Li2PdH4 (space group I4/mmm); GGA-PBEsol; volume: 9.1 Å³ per atom
Sr2SbCl (space group #166); HSE12; volume: 35.1 Å³ per atom
BaCaSn (space group #129); GGA-PBEsol; volume: 37.3 Å³ per atom
Nowotny–Juza LiMgAs; PET-OMAD-S (machine-learned potential); volume: 19.4 Å³ per atom
Zn8PdPt (space group #83); MACE-MPA-0 (machine-learned potential); volume: 14.4 Å³ per atom
orthorhombic CsPbBr3 (space group Pnma); GGA-PBEsol; volume: 36.7 Å³ per atom [observed: volume = 39.66 Å³/atom (293 K, diffraction)]
ZnInAlS4 (space group #82), (100) biaxial strain, ε = +3%; HSE; volume: 23.6 Å³ per atom
GaAlN2 (space group Pmmn), at 8 GPa; r²SCAN; volume: 8.6 Å³ per atom
LuAlTa2O8 (space group #44); r²SCAN; volume: 11.5 Å³ per atom
Y3ScIr4 (space group #123); r²SCAN; volume: 19.0 Å³ per atom
NbS (space group I41md); HSE03; volume: 15.3 Å³ per atom [observed: NbS (P-6m2): volume = 15.55 Å³/atom (diffraction)]
MgAlGaSnAs4 (space group #82), P = 4 GPa; PBEsol+D3(BJ); volume: 23.1 Å³ per atom